When Hg6S5Se [P3m1, no. 156] is calculated with r2SCAN, the volume is 27 Å³ per atom. We ran MACE-MPA-0 (machine-learned potential) on Li2SeO4 [Cmcm, no. 63] and found that its shear modulus (Hill average) is 23.30 GPa, its Young's modulus (Hill average) is 61.14 GPa, its Poisson's ratio (Hill average) is 0.312, its longitudinal speed of sound in a polycrystal is 5.127 km/s, its transverse speed of sound in a polycrystal is 2.681 km/s and its elastic Debye temperature is 395.9 K. We ran PBE on indium scandium aluminum nitride (InSc2AlN4) [P-4m2, no. 115] (-2.25% strain along the [100] axis, no transverse cell relaxation) and found that its electron effective mass is 0.32 electron masses. We ran PBEsol+D3(BJ) on strontium aluminum selenide (SrAl2Se4) [Cccm, no. 66] (lattice parameters set to SrGa2Se4 values) and found that its electron effective mass is 0.21 electron masses. We ran PBEsol on barium lead tin oxide (BaPbSn2O6) [P4/mmm, no. 123] and found that its volume is 14 Å³ per atom. We ran HSE06@PBE on MgSiN2 [R3m] and found that its calculated smallest direct gap is 2.788 eV. Experimentally, MgSiN2 (Pna21) has a smallest direct gap of 6.35 eV (film, optical transmittance). When lutetium indium gallium oxide (LuInGa2O6) [R3, no. 146] ((0001) biaxial strain, ε = -1.6%) is calculated with PBEsol, the energy relative to the unstrained cell is 7.120 meV/atom and the mean in-plane stress, positive in tension is -6.147 GPa. We ran PBEsol on HfTiWSi6 [P2] and found that its density of states within about 0.2 eV of the Fermi level is 0.248 states/eV per atom. When tin copper oxide (SnCu5O6) [P3m1, no. 156] is calculated with PBE+U, the density of states within about 0.4 eV of the Fermi level is 0.872 states/eV per atom. When ordered AlP0.5As0.5 [R3m, no. 160] ((0001) biaxial strain, ε = +2.4%) is calculated with PBEsol, the volume is 22 Å³ per atom. We ran PBE on hafnium nickel silicide (HfNi6Si6) [P6/mmm, no. 191] and found that its volume is 12 Å³ per atom. When PtIn2 [Fm-3m] is calculated with PBEsol, the formation energy is -0.5 eV per atom. We ran PBEsol on RuAl2 intermetallic [P-3m1, no. 164] (lattice parameters set to CoAl2 values) and found that its density of states within about 0.2 eV of the Fermi level is 0.584 states/eV per atom and its mean Fermi velocity is 5.074 10⁵ m/s. We ran SevenNet-0 (machine-learned potential) on CsTlI3 [Pm-3m] (remark: without LO-TO splitting) and found that its highest zone-center phonon is 88 cm⁻¹. When Pt3N [P6322] is calculated with PET-OMat-S (machine-learned potential), the volume is 14 Å³ per atom. When AlNi intermetallic [R-3m, no. 166] is calculated with PBE, the volume is 13 Å³ per atom. Experimentally, AlNi (Pm-3m) has a volume of 11.96 Å³/atom (diffraction). We ran LDA on ruthenium nitride (Ru4N3) [I4/mmm, no. 139] (remark: doubtful: it includes the strain energy of another functional's geometry) and found that its formation energy is 0.2 eV per atom. We ran PBEsol on SnHfS3 [Pnma] (-2% uniaxial strain along [010]) and found that its energy relative to the unstrained cell is 3.076 meV/atom and its uniaxial stress, positive in tension is -2.099 GPa. When PdNiCuAg intermetallic [Cm, no. 8] is calculated with SevenNet-l3i5 (machine-learned potential), the bulk modulus is 142 GPa. We ran HSE06@PBE on NaMgHI2 [P2/m] and found that its calculated smallest direct gap is 3.993 eV. We ran SevenNet-0 (machine-learned potential) on cadmium magnesium gallium oxide (CdMgGa4O8) [F-43m, no. 216] ((001) biaxial strain, ε = -2%) and found that its volume is 11 Å³ per atom. We ran PBEsol on MgCdZn2Si2O8 [C2, no. 5] ((010) biaxial strain, ε = -1%) and found that its volume is 12 Å³ per atom. When tetragonal WSi2 [I4/mmm, no. 139] ([110] axis strained uniaxially by -2.4%) is calculated with PBEsol, the mean transverse strain is 0.355 %. We ran r2SCAN on niobium oxide (NbO2) [I41/amd, no. 141] (under 6 GPa pressure) and found that its density of states within about 0.2 eV of the Fermi level is 0.221 states/eV per atom and its enthalpy relative to the fluorite structure is -127.9 meV/atom. When a sheet of HfVS4 is calculated with PBEsol, the lattice constant a is 3.392 Å, the lattice constant b is 5.890 Å, the mean distance to the nearest neighbour is 2.401 Å, the height between the outermost atoms is 2.961 Å, the shortest distance from S to its first shell of neighbours is 2.379 Å and the longest distance from S to its first shell of neighbours is 2.501 Å. When alpha-cristobalite SiO2 is calculated with revPBE+D3(BJ) (remark: doubtful: it includes the strain energy of another functional's geometry), the formation energy is -2.7 eV per atom. Experiment gives it a formation enthalpy of -909.5 kJ/mol (α-cristobalite, 298 K). When an ultrathin sheet of NiBi2S2Te2 is calculated with PW91, the magnetic moment is 0.3 μB per atom. When CdHgSTe [P3m1, no. 156] ([0001] axis strained uniaxially by +1%) is calculated with r2SCAN+SOC, the energy relative to the unstrained cell is 0.573 meV/atom and the uniaxial stress, positive in tension is 0.620 GPa. We ran PBEsol on La2Hf2O5Se2 [I4/mmm] (at 4 GPa) and found that its electron effective mass is 0.54 electron masses. We ran PET-OMAD-S+D3(BJ) (machine-learned potential) on indium gallium aluminum nitride (InGaAlN3) [Cm, no. 8] and found that its formation energy is -0.7 eV per atom. We ran PBEsol on ScGaAl2N4 [P3m1] and found that its volume is 12 Å³ per atom. We ran PET-OMat-S (machine-learned potential) on nickel cadmium germanide (Ni4CdGe) [P-6m2, no. 187] and found that its shear modulus (Hill average) is 25.72 GPa, its Young's modulus (Hill average) is 73.07 GPa, its elastic constant C11 is 217.9 GPa, its elastic constant C12 is 181.3 GPa, its elastic constant C13 is 73.42 GPa and its elastic constant C33 is 288.1 GPa.